Calculated properties

Hf₃S₄Se₂ [P3m1, No. 156] by LAK → theoretical direct gap E_g,dir 1.918 eV
Ni4Ag [C2/m] by HSEsol → volume 12 Å^3/atom
Rh3Pd2PtO6 [C2/m] by MACE-MPA-0 (machine-learned potential) → G_H 38.03 GPa, Young's modulus (Voigt–Reuss–Hill average) 103.9 GPa, maximum zone-centre phonon frequency ω_max of the modelled cell 526.2 cm⁻¹, mixing energy relative to RhPdO₂ and RhPtO₂ in the R3̄m structure 18.87 meV/atom, polycrystalline Poisson's ratio ν (Hill average) 0.366, polycrystalline P-wave velocity 4.487 km s⁻¹
Pt₄Ag₆LiAu [I4/mmm, No. 139] by DFT-PBEsol → elastic stiffness coefficient c44 62.46 GPa, polycrystalline Poisson's ratio ν (Hill average) 0.365, polycrystalline P-wave velocity 3.865 km s⁻¹, polycrystalline transverse sound velocity 1.781 km s⁻¹, θ_D from the mean sound velocity 238.5 K
ordered In₀.₄Ga₀.₂Al₀.₄N [I4̄m2, No. 119] by DFT-PBEsol → polycrystalline transverse sound velocity 3.802 km s⁻¹, θ_D from the mean sound velocity 544.4 K
chromium dinitride [P6₃/mmc, No. 194] by DFT-HSE06 → theoretical direct gap E_g,dir 0.788 eV
Ta2VC [P63/mmc] by PBEsol+DMFT → largest paramagnetic-state d-shell local moment at long times 0.840 Bohr magnetons, largest unscreened (instantaneous) d-shell local moment 2.099 Bohr magnetons, m*/m_band 1.478
NaCd2InSe4 [I-42m] by DFT-r2SCAN → relative permittivity ε_r (electronic contribution, averaged over directions) 5.651, directionally averaged long-wavelength refractive index 2.377
ordered CaAl₀.₅Ga₀.₅TaO₅ [C2, No. 5] by DFT-PBEsol → static relative permittivity 32
La₂NiSi₃ [Pmm2, No. 25] by DFT-PBEsol (remark: doubtful) → electron-phonon coupling constant λ 0.272
BaCu2As2 [P4/nmm] by DFT-HSE06 (remark: without LO-TO splitting) → ω_max(Γ) 178 cm⁻¹
Cu₂Al₃ [P3̄m1, No. 164] by SCAN → mean density of states in a window of roughly ±0.2 eV centred on E_F 0.227 states/eV per atom
D019 Fe₃Ga, -1.6% biaxial strain in the (10-10) plane by DFT-HSE06 → theoretical bandgap energy 0.0 eV
ZnTe [P42/mnm] by PBEsol0 → theoretical bandgap energy 3.0 eV [experimental value: ZnTe (F-43m): band gap = 2.26 eV (bulk)]
Ca₂MgAl₆C₆ [P3̄1m, No. 162] by DFT-PBEsol (remark: doubtful) → hole effective mass (harmonic mean over directions) 0.493 m0
AuCu2VSe4 [P-42m] by r2SCAN+SOC → volume 23 Å^3/atom
Ga2TaSbO8 [Cmmm] by DFT-PBEsol (remark: without LO-TO splitting) → ω_max(Γ) 816 cm⁻¹
ScGa4AlN6 [P3m1] by LC-ωPBE → theoretical bandgap energy 8.9 eV
YAgTe₂ [C2/m, No. 12] by EV93 (remark: doubtful) → effective mass of electrons 0.52 m0
Fr₂K₃I₂Br₃ [C2/m, No. 12] by DD-PBE0 → theoretical direct gap E_g,dir 6.346 eV
CsCl-type rhodium aluminide, -1% biaxial strain in the (110) plane by r2SCAN+rVV10 → mean density of states in a window of roughly ±0.2 eV centred on E_F 0.252 states/eV per atom, mean magnitude of the group velocity on the Fermi surface 5.941 10⁵ m/s, strain energy 3.696 meV/atom, ⟨σ_∥⟩ (tension positive) -4.504 GPa
Rb₂BeCdAs₂ [P4̄m2, No. 115] by DFT-HSE06 → theoretical direct gap E_g,dir 1.159 eV
Y₆Co₄NiPd [I4/mmm, No. 139], +1.2% uniaxial strain along [100] by PET-OMat-S (machine-learned potential) (remark: without LO-TO splitting) → ω_max(Γ) 194 cm⁻¹
CuSc₂InN [P4/mmm, No. 123] by DFT-PBEsol → mean density of states in a window of roughly ±0.2 eV centred on E_F 0.491 states/eV per atom, G_H 68.71 GPa, Young's modulus (Voigt–Reuss–Hill average) 172.6 GPa, elastic stiffness coefficient c11 231.4 GPa, elastic stiffness coefficient c12 56.22 GPa, elastic stiffness coefficient c13 84.58 GPa
Y₃BiO₄Se₂ [Amm2, No. 38] by MACE-MPA-0 (machine-learned potential) → volume 18 Å^3/atom
ordered In₀.₅Al₀.₅Ge [P4/mmm, No. 123] by PET-MAD-S 1.6 (machine-learned potential) → volume 20 Å^3/atom
La₃As₂Se [Immm, No. 71], on the lattice of La3As2S by DFT-r2SCAN → mean NN distance 3.028 angstrom, mean distance between the selenium site and the 6 closest atoms 3.077 angstrom
MnRu3Ga2 [P-3m1] by DFT (LDA) → volume 13 Å^3/atom
CaAlAsO [P6₃mc, No. 186] by PET-MAD-S 1.6+D3(BJ) (machine-learned potential) → volume 18 Å^3/atom
calcium zirconium hexafluoride [R3̄, No. 148] by DFT-r2SCAN → static relative permittivity 5
NiPtCu₈ [P4/m, No. 83], +1.6% biaxial strain in the (001) plane, other dimensions held by DFT-PBEsol (remark: doubtful) → mean density of states in a window of roughly ±0.2 eV centred on E_F 0.462 states/eV per atom
K₂PtS₂ [Immm, No. 71] by DFT-PBEsol → volume 24 Å^3/atom [experimental value: volume = 23.82 Å³/atom (diffraction)]